First-principles data

## NiZnSn8 (No. 21)
DFT-PBEsol results
density of states within about 0.2 eV of the Fermi level: 0.491 states/eV per atom

## SnC (tin monocarbide) (No. 156), (11-20) surface, d_slab = 3.6 Å
DFT-PBE results
mean distance to the nearest neighbour: 1.855 Å
distance between the film's outermost nuclei: 2.671 Å
shortest distance between two atoms: 1.270 Å

## LiSi2N3, film with its surfaces parallel to the (110) planes, ~9 Å thick, indexed on the ordered crystal's axes
DFT-PBE results
electron affinity: 1.92 eV

## MnO (manganous oxide) (No. 166), fluorine substituting for oxygen (F_O), 1 out of 14
DFT-PBE results
calculated widest gap near the Fermi level: 0.662 eV
calculated gap between filled and empty levels: 0.000 eV
experiment: undoped MnO (Fm-3m): band gap 4.1 eV (powder, O K-edge x-ray emission and absorption)

## Pt2AuAg (No. 12)
PET-OMAD-S (machine-learned potential) results
lowest optical phonon at the zone centre (negative if imaginary): 68.85 cm⁻¹

## Sb4Se3Te3, Bi substituting for Se (site 3 of 3) in a sheet, 1 in 6
HSEsol results
calculated gap between filled and empty levels: 0.000 eV

## Sc2AlInN4 (Cmmm)
optB88-vdW results
hole mass (harmonic mean over directions): 0.286 m_e
shear modulus (Hill average): 134.2 GPa
Young's modulus (Hill average): 325.6 GPa
highest zone-centre vibration of the computed cell: 638.7 cm⁻¹
energy of mixing from Sc3InN4 and Al3InN4 in the Cmmm structure: 31.77 meV/atom

## ordered Hf0.5Zr0.5N (No. 123), (110) surface, d_slab = 9.0 Å
DFT (LDA) results
density of states within about 0.2 eV of the Fermi level: 0.363 states/eV per atom

## ordered Sn0.4Ge0.6Se0.2Te0.8 (No. 8), (010) surface, d_slab = 8.5 Å
DFT-HSE06 results
remark: doubtful: the k-mesh, or the interpolation on it, may be too coarse
calculated band gap: 0.97 eV

## 2H-molybdenum(IV) telluride (No. 194), ultrathin sheet, number of layers: 3
HSE06@PBE results
ionization potential: 4.83 eV
experiment: MoTe2 (P63/mmc): ionisation energy 4.9 eV ((0001) face, photoemission)

## B2PSb (No. 156), (11-20) surface, d_slab = 3.5 Å
revPBE results
ionization potential: 5.05 eV

## Zn5S3SeTe (Cm), neutral Se-on-S antisite (site 3 of 3), 30-atom cell
DFT-PBE results
mean outward shift of the defect site's first shell of neighbours: 0.089 Å
largest shift of a host atom: 0.112 Å

## Pt2Si (I4/mmm)
DFT-PBE results
density of states within about 0.2 eV of the Fermi level: 0.247 states/eV per atom
mean Fermi velocity: 10.56 10⁵ m/s

## ordered CdSe0.75S0.25 (No. 215), arsenic substituting for sulfur (As_S), 1 out of 4
PET-OMat-S (machine-learned potential) results
substitution energy: 1.75 eV

## fcc copper, (110) surface, d_slab = 5.1 Å
DFT-PBEsol results
surface energy: 1.90 J/m2
experiment: Cu (Fm-3m): mean surface energy 1.65 J/m²

## BaSi6N8 (No. 44), carbon substituting for nitrogen (C_N) (site 1 of 3), with 12.5% carbon
PBEsol+D3 results
net spin moment of the cell: 0.980 μB
largest spin moment on one atom: 0.177 μB

## ordered W0.5Mo0.5S2 (No. 187), neutral vacancy on the sulfur sublattice (V_S) (next to 3 W), 24-site supercell, all Δμ = 0 relative to the elemental phases
DFT-PBE results
remark: doubtful: it includes the strain energy of another functional's geometry
formation energy: 3.02 eV

## SnO (Pmn21), sheet, 1 layer
PBE+D3(BJ) results
ionization potential: 5.39 eV
experiment: SnO (P4/nmm): ionisation energy 4.65 eV (film, p-type, measured in air, photoelectron spectroscopy in air)

## wurtzite magnesium selenide (No. 186), (11-20) surface, d_slab = 8.4 Å
DFT-r2SCAN results
electron affinity: 3.14 eV

## V (vanadium metal) (No. 229), (110) surface, d_slab = 12.6 Å
DFT-r2SCAN results
surface energy: 2.66 J/m2
experiment: V (bcc, Im-3m): mean surface energy 2.5 J/m²

## Sn3S3Te2Se, ultrathin sheet
SevenNet-l3i5 (machine-learned potential) results
formation energy: -0.27 eV/atom

## Li3Ag (No. 225), (110) surface, d_slab = 4.5 Å
PBE+D4 results
remark: doubtful
density of states within about 0.2 eV of the Fermi level: 0.404 states/eV per atom

## BiSbP2O8 (Pm)
DFT-PBEsol results
mean distance from P to its 4 nearest neighbours: 1.549 Å

## ordered In0.5Ga0.5Se (No. 160), ultrathin sheet, number of layers: 2
PBE0@PBE results
remark: doubtful
electron affinity: 3.72 eV

## LuYO3 (P3m1)
BLYP results
calculated smallest direct gap: 4.521 eV

## Sb2Se2Te (No. 160), ultrathin sheet, 1L
PBE+D3(BJ) results
remark: doubtful
electron affinity: 4.15 eV

## LuGaO3 (No. 161)
DFT-PBE results
bulk modulus: 137 GPa

## ordered PbS0.8Se0.2 (No. 71), (100) surface, d_slab = 4.3 Å
AM05 results
calculated smallest direct gap: 1.866 eV

## Mg3Cu5 (C222)
DFT-r2SCAN results
remark: doubtful: it includes the strain energy of another functional's geometry
formation energy: -0.01 eV/atom

## Ag3CuAu2In2 (No. 25)
PW91 results
density of states within about 0.4 eV of the Fermi level: 0.270 states/eV per atom

## WSSe (R3m), sheet, 4 layers
WC results
remark: doubtful
ionization potential: 3.59 eV

## GeS (R3m), (11-20) surface, 11.3 Å film
DFT-PBEsol results
mean distance to the nearest neighbour: 2.445 Å
distance between the film's outermost nuclei: 9.348 Å
shortest distance between two atoms: 2.389 Å